First-principles data

GGA-PBE gives B1 CsCl a volume of 44.1 Å3/atom. In experiments on it, the volume is 43.24 Å³/atom (diffraction).
GGA-PBE predicts that Sc5InN6 [No. 10] (+1% uniaxial strain along [010]) has an electron effective mass of 0.29 m0.
HSE06@PBE predicts that Mg2TlAlCl8 [Cmmm] has a calculated band gap Eg of 4.35 eV.
GGA-PBEsol gives ordered Zr0.5Ti0.5N [No. 166] (+3% biaxial strain in the (0001) plane, other dimensions held) an average distance from each atom to its closest neighbor of 2.227 Å, a minimum first-shell coordination distance d_min of N of 2.186 Å and a maximum first-shell N–neighbour separation r_max of 2.289 Å.
DFT-LDA gives TaNbCN [No. 166] (R-3m order with 12% unlike pairs) (remark: doubtful: it includes the strain energy of another functional's geometry) a heat of formation of -1.18 eV per atom.
r²SCAN predicts that Mg5ZnS6 [No. 123] has a C33 of 150.8 GPa and a C44 of 60.09 GPa.
HSE predicts that calcite-type CoCO3 (+3% uniaxial strain along [0001], other dimensions held) has a calculated Eg (direct) of 4.858 eV and a maximum site-projected spin moment of 2.756 μB.
GGA-PBEsol predicts that Nb2CoNiSi2 [No. 166] has a calculated band gap Eg of 0.00 eV.
GGA-PBEsol gives a two-dimensional crystal of WNbS2Te2 a near-Fermi-level density of states (DOS, window half-width ≈ 0.2 eV) of 0.644 states/eV per atom.
GGA-PBE predicts that a two-dimensional crystal of WReS3Se has a heat of formation of -0.51 eV per atom.
GGA-PBEsol predicts that awaruite (Ni3Fe) has a θD from the mean sound velocity of 523.8 K. Experimentally, Ni3Fe (phase not stated) has a Debye temperature of 400 K (calorimetric, approximate value, specific heat).
MACE-MPA-0 (machine-learned potential) predicts that SrFe2As2 [No. 139] has a heat of formation of -0.54 eV per atom.
WC gives wurtzite BP [No. 186] a volume of 11.8 Å3/atom. In experiments on BP (F-43m), the volume is 11.68 Å³/atom (diffraction).
GGA-PBEsol predicts that SrAu5 [No. 191] has a c-axis resistivity–mean free path product of 8.597 10⁻¹⁶ Ω m².
HSE gives ZrTiO4 [I-4m2] (+2% biaxial strain in the (001) plane) a calculated Eg (direct) of 3.963 eV. As measured, unstrained ZrTiO4 (alloy, Pbcn) has a band gap of 3.65 eV (diffuse reflectance at room temperature).
GGA-PBE gives Ta7Ni6C8 [No. 175] a heat of formation of 0.06 eV per atom.